Computed values

As1 Ga1 In2 P1 Sb1 (Cm), under +2.25% shear between [100] and [010]; DFT-r2SCAN (remark: doubtful: the gap is so narrow that the bands may be crossed or inverted); calculated smallest direct gap: 0.137 eV
Cd1 S1 Se1 Zn1 (Cm); r²SCAN0; calculated smallest direct gap: 3.069 eV; vs measured: Cd0.5Zn0.5S0.5Se0.5 (wurtzite, P63mc): band gap = 2.43 eV (film, 300 K, optical transmission)